DFT results

Sn2NF in Pmn21 was studied in DFT (LDA), where its cell volume per atom equals 17.5 A^3/atom.
Within PET-OMat-S (machine-learned potential), CeOTe in P3m1 ((11-20)-plane biaxial strain: -1.6%) is found to have a cell volume per atom of 24.9 A^3/atom.
Within DFT (r2SCAN), NaCuH<sub>2</sub>Te<sub>2</sub> in Pccm is found to have a cell volume per atom of 24.6 A^3/atom.
Within DFT (PBEsol), ordered Hf<sub>0.5</sub>Ti<sub>1.5</sub>CN in Pmm2 (uniaxial strain ε = +1.5% along [010]) is found to have a cell volume per atom of 10.3 A^3/atom.
Within MACE-MPA-0 (machine-learned potential), CoPd in R-3m ((10-10)-plane biaxial strain: +1.5%) is found to have a cell volume per atom of 13.7 A^3/atom.
Within PET-MAD-S 1.6 (machine-learned potential), Al5P3As2 in R3m (+1.5% biaxial strain in the (0001) plane) is found to have a cell volume per atom of 22.0 A^3/atom.
In the lab, MoAl5 (P6322) shows a volume of 15.43 Å³/atom (diffraction). Within DFT (r2SCAN), MoAl<sub>5</sub> in P6<sub>3</sub>22 is found to have a cell volume per atom of 15.1 A^3/atom.
Within DFT (r2SCAN), TaTiN2 in Imm2 is found to have a cell volume per atom of 10.3 A^3/atom.
La4C2N5 in C2/m was studied in DFT (PBEsol), where its cell volume per atom equals 14.1 A^3/atom.
InAl<sub>2</sub>P<sub>3</sub> in Cmc2<sub>1</sub> ((001)-plane biaxial strain: -2.25%) was studied in GFN1-xTB (tight binding), where its cell volume per atom equals 22.2 A^3/atom.
Within DFT (PBEsol), Li<sub>2</sub>Br<sub>3</sub> in R-3c is found to have a cell volume per atom of 22.5 A^3/atom.
ZrTi in P-3m1 was studied in PET-OMAD-S (machine-learned potential), where its cell volume per atom equals 19.6 A^3/atom.
Within PET-OMat-S (machine-learned potential), ordered CdSnS<sub>1.5</sub>Te<sub>0.5</sub> in P3m1 is found to have a cell volume per atom of 31.0 A^3/atom.
Within DFT (LDA), TaWS2Se2 in P3m1 (at 4 GPa) is found to have a cell volume per atom of 17.7 A^3/atom.
ordered GeS<sub>0.25</sub>Te<sub>0.75</sub> in Pm (uniaxial strain ε = -1% along [001]) was studied in rev-vdW-DF2, where its cell volume per atom equals 26.1 A^3/atom.
In experiments on unstrained MoN (P63mc), the volume is 10.01 Å³/atom (diffraction). δ2-molybdenum mononitride (uniaxial strain ε = +0.75% along [0001]) was studied in DFT (LDA), where its cell volume per atom equals 9.7 A^3/atom.